Computed values

Task: estimate the derived from a Pourbaix diagram (r2SCAN+U, with tabulated energies of ions and oxides) result for BiCoO<sub>3</sub> (space group #62).
Answer: maximum Pourbaix decomposition energy per Co atom at pH 14 from 0.6 to 1.5 V 0.72 eV